1. Mo2Ru5Co (Amm2, orthorhombic), +2% biaxial strain in the (010) plane: PBE lattice constant a 4.393 Å, lattice constant b 5.374 Å, lattice constant c 9.613 Å, density 11.06 g/cm³, mean distance to the nearest neighbour 2.664 Å, shortest distance from Ru to its first shell of neighbours 2.623 Å
2. Ca4Fe3B2C3 (C2/m, monoclinic): PBE largest spin moment on one atom 2.180 μB
3. gamma-HMnO2, at 8 GPa: WC largest spin moment on one atom 3.362 μB
4. L12 YPt3 (Pm-3m, cubic): PET-OMat-S (machine-learned potential) lowest optical phonon at the zone centre (negative if imaginary) 110.0 cm⁻¹
5. WNbSi2 (Pmc21): PBE energy of formation -0.27 eV/atom
6. HfW2MoS8 (P-6m2): LDA density of states within about 0.4 eV of the Fermi level 0.099 states/eV per atom
7. PtMn3 (Pm-3m, cubic): PBEsol (remark: not the ground state) volume 11.6 Å³/atom
8. lead(II) zirconate (PbZrO3) (P4mm, tetragonal): PBEsol density 7.983 g/cm³, mean distance to the nearest neighbour 2.130 Å, lattice constant a 4.114 Å, lattice constant c 4.257 Å, shortest distance from Pb to another atom 2.543 Å; vs measured: PbZrO3 (Pbam): density 8.3 g/cm³
9. ScAl2GaO6 (R3, rhombohedral), +3.38% shear strain between [1-100] and [0001]: LDA (remark: doubtful) hole mass (harmonic mean over directions) 3.795 m_e
10. PtMn (P4/mmm), +3% shear strain between [100] and [001]: PBE density of states within about 0.4 eV of the Fermi level 0.547 states/eV per atom, largest spin moment on one atom 3.519 μB, energy relative to the unstrained cell 4.798 meV/atom, shear stress 3.499 GPa; vs measured: unstrained PtMn (tetragonal, P4/mmm): ordered moment 4.3 μB (for Mn, 290 K)
11. SnHfSi2O8 (Imm2, orthorhombic): r2SCAN volume 10.1 Å³/atom
12. MoSSe (P-6m2): GFN1-xTB (tight binding) (remark: doubtful: it relaxed to a cell whose proportions differ from the given one's by over 8%) calculated smallest direct gap 0.568 eV
13. ordered Ge0.25Si0.75 (Cmcm, orthorhombic), +3% uniaxial strain along [001]: HSE06@PBE calculated smallest direct gap 0.845 eV
14. Li2PbPBi (P4mm, tetragonal): PBEsol density 6.439 g/cm³, mean distance to the nearest neighbour 2.659 Å
15. Cu4OS (P-43m, cubic), +2% uniaxial strain along [111]: HSE06 calculated band gap 2.37 eV
16. YInN2 (P4/nmm, tetragonal): PET-OMAD-S (machine-learned potential) energy of formation -0.87 eV/atom
17. pyrochlore lanthanum zirconium oxide, +1% uniaxial strain along [111]: r2SCAN calculated band gap 4.45 eV
18. Ni8Ge5Si3 (Pm): LDA (remark: doubtful: it includes the strain energy of another functional's geometry) energy of formation -0.35 eV/atom
19. GeSi2N4 (Pm, monoclinic): HSE06@PBE calculated band gap 5.07 eV
20. ordered Ga0.25Al0.75N (Pm, monoclinic), +2% biaxial strain in the (010) plane: PBE+D4 mean electron mass 0.26 m_e
21. SrCeO3 (P3m1): PBE volume 15.7 Å³/atom
22. GaIn2Sb2As (P3m1, trigonal): PBE energy of formation -0.11 eV/atom
23. hafnium(IV) selenide (HfSe2) (Pa-3, cubic): LDA (remark: doubtful: it includes the strain energy of another functional's geometry) energy relative to the octahedral (1T) structure 294.4 meV/atom
24. hcp Cu (P63/mmc): MEAM (force field) volume 11.8 Å³/atom; vs measured: Cu (Fm-3m): volume 11.81 Å³/atom (diffraction)